Al2CaSrSi2O8F2 (C2) (-1.5% (010) biaxial strain) was studied in PET-OMAD-S (machine-learned potential), where its V/N equals 10.9 A^3/atom. Pd3Nb2Ta (P4/mmm) was studied in r2SCAN meta-GGA, where its V/N equals 16.1 A^3/atom. B3N2P (I-4m2) (+3% uniaxial deformation along [100]) was studied in DFT (PBEsol), where its V/N equals 7.8 A^3/atom. CdCuAs (P6_3mc) was studied in DFT (PBEsol), where its V/N equals 20.3 A^3/atom. SrRbCO3F (P-6m2) was studied in MS2, where its V/N equals 16.6 A^3/atom. Measurements on SrRbCO3F (P-6m2) find a volume of 16.65 Å³/atom (293 K, diffraction). LaSc2Si3 (P4/mmm) was studied in DFT (PBEsol), where its V/N equals 19.3 A^3/atom. Within BEEF-vdW, InAl3As3P (P3m1) is found to have a V/N of 24.4 A^3/atom. thallium indium disulfide (R3m) was studied in DFT (PBEsol), where its V/N equals 23.4 A^3/atom. Measurements on TlInS2 (P63/mmc) find a volume of 23.43 Å³/atom (diffraction). Within r2SCAN+D3(BJ)-ATM, SnAu2GeAs2 (P1) is found to have a V/N of 23.1 A^3/atom. Within HSE06 hybrid DFT, InAlSe2 (Cm) is found to have a V/N of 23.3 A^3/atom. HgCd3SSe3 (Pm) was studied in HSE06 hybrid DFT, where its V/N equals 28.3 A^3/atom. AuBa4LiC2O10 (I-42m) was studied in r2SCAN0, where its V/N equals 14.3 A^3/atom.